With DFT (PBEsol), we obtain for Au3In4Sn2 (I-4m2) a mean atomic volume of 23.8 Å³/atom.
Calculations on the Rh-Co-Ni-Al compound RhCoNiAl3 (P3m1) with PET-OMat-S (machine-learned potential) yield a mean atomic volume of 12.5 Å³/atom.
With SevenNet-l3i5+D3(BJ) (machine-learned potential), we obtain for In3Ga2As2Sb3 (C2) a mean atomic volume of 29.6 Å³/atom.
Experimentally, GaI2 (R3c) has a volume of 39.97 Å³/atom (diffraction). With r2SCAN+rVV10, we obtain for GaI2 (C2) a mean atomic volume of 39.7 Å³/atom.
Calculations on HfTi2O (hafnium titanium oxide) (Cmmm) with DFT (PBEsol) yield a mean atomic volume of 14.2 Å³/atom.
With PET-OMat-S (machine-learned potential), we obtain for ScFe4Si2 (scandium iron silicide) (P42/mnm) a mean atomic volume of 12.5 Å³/atom.
With r2SCAN+D3(BJ), we obtain for Ta3VS10 (tantalum vanadium sulfide) (Pm) a mean atomic volume of 26.9 Å³/atom.
With r2SCAN meta-GGA, we obtain for TiW2CrN2 (titanium tungsten chromium nitride) (P4mm) a mean atomic volume of 11.1 Å³/atom.
In experiments on Zr3Au (Pm-3n), the volume is 20.64 Å³/atom (diffraction). With PET-OMAD-S (machine-learned potential), we obtain for the Zr-Au compound Zr3Au (P4/mmm) a mean atomic volume of 20.8 Å³/atom.
Calculations on Cu2TlInTe4 (C2) with SevenNet-l3i5 (machine-learned potential) yield a mean atomic volume of 31.8 Å³/atom.
With vdW-DF3-opt1, we obtain for Ba2SrGaO (barium strontium gallium oxide) (P4/mmm) a mean atomic volume of 29.4 Å³/atom.
With vdW-DF3-opt2, we obtain for ZrTaPtGe2 (zirconium tantalum platinum germanide) (Cm) a mean atomic volume of 17.1 Å³/atom.
In experiments on Cs2ThCl6 (P-3m1), the volume is 33.68 Å³/atom (diffraction). Calculations on Cs2ThCl6 (Fm-3m) with r2SCAN+rVV10 yield a mean atomic volume of 33.3 Å³/atom.
Calculations on the Ta-Mn-Pt compound TaMnPt6 (P4/mmm) with r2SCAN meta-GGA yield a mean atomic volume of 15.4 Å³/atom.
With HSE06 hybrid DFT, we obtain for BaCa4Se5 (barium calcium selenide) (C2/m) a mean atomic volume of 28.3 Å³/atom.
Calculations on Cs2Li3Br5 (cesium lithium bromide) (C2/m) with PET-OMat-S+D3(BJ) (machine-learned potential) yield a mean atomic volume of 30.3 Å³/atom.
With SevenNet-0 (machine-learned potential), we obtain for the Cu-Ag-Pd-Sn compound Cu2Ag3PdSn2 (Pm) a mean atomic volume of 17.2 Å³/atom.
Calculations on Ta7Se12 (tantalum selenide) (C2/m) with rVV10 yield a mean atomic volume of 21.9 Å³/atom.
Calculations on Ag4TaNb3O12 (Im-3m) with r2SCAN+rVV10 yield a mean atomic volume of 12.3 Å³/atom.
Calculations on MgCdS2 (magnesium cadmium sulfide) (Cm) with MACE-MPA-0+D3(BJ) (machine-learned potential) yield a mean atomic volume of 23.7 Å³/atom.
Calculations on Ag2Ga2TeSe3 (P1) with r2SCAN meta-GGA yield a mean atomic volume of 26.1 Å³/atom.
Calculations on the V-Cr-Os-Ru compound V6CrOsRu4 (Immm) with r2SCAN meta-GGA yield a mean atomic volume of 13.2 Å³/atom.
With SevenNet-0 (machine-learned potential), we obtain for Sn2BO3Br (P321) a mean atomic volume of 20.2 Å³/atom.
Calculations on Ge2Si (P2/m) with HSE06 hybrid DFT yield a mean atomic volume of 21.8 Å³/atom.
With r2SCAN meta-GGA, we obtain for Zr3Ti3GaBiSb (P-6) a mean atomic volume of 20.3 Å³/atom.
Calculations on Sc2Te (scandium telluride) (I4/mmm) with r2SCAN meta-GGA yield a mean atomic volume of 22.6 Å³/atom.
With r2SCAN meta-GGA, we obtain for YGe2 (yttrium germanide) (Fddd) a mean atomic volume of 21.7 Å³/atom.
With HSE06 hybrid DFT, we obtain for K3Ag5F8 (potassium silver fluoride) (Amm2) a mean atomic volume of 16.6 Å³/atom.
Calculations on the Ba-Sr-Pd-Ag compound BaSrPdAg (C2) with HSE06 hybrid DFT yield a mean atomic volume of 32.2 Å³/atom.
With HSE06 hybrid DFT, we obtain for BaS6 (barium sulfide) (C2/c) a mean atomic volume of 30.0 Å³/atom.
With MACE-MPA-0 (machine-learned potential), we obtain for RuIrO4 (I41md) a mean atomic volume of 11.0 Å³/atom.
With DFT (PBEsol), we obtain for ScCu2Si (scandium copper silicide) (Cmcm) a mean atomic volume of 14.2 Å³/atom.